With HSE06, we obtain for HfSiO4 [I4_1/amd] (+0.5% uniaxial deformation along [001]) a volume per atom of 10.7 Å3/atom. Experimentally, unstrained HfSiO4 (I41/amd) has a volume of 10.73 Å³/atom (diffraction).

Calculations on Zr7Te [Fm-3m] with BEEF-vdW yield a volume per atom of 22.7 Å3/atom.